## disodium peroxide (space group #189), (112̄0) plane strained biaxially by -1.6%
LDA results
volume: 11.2 A^3/atom
lab value: unstrained NaO (P-62m): volume 12.48 Å³/atom (diffraction)

## ZnCd₂Te₃ (space group #156)
PBEsol results
volume: 32.1 A^3/atom